crystal	space group	functional	volume per atom [A^3/atom]	expt.
ZnS	P3m1	r²SCAN	20	ZnS (P63mc): volume 19.81 Å³/atom (diffraction)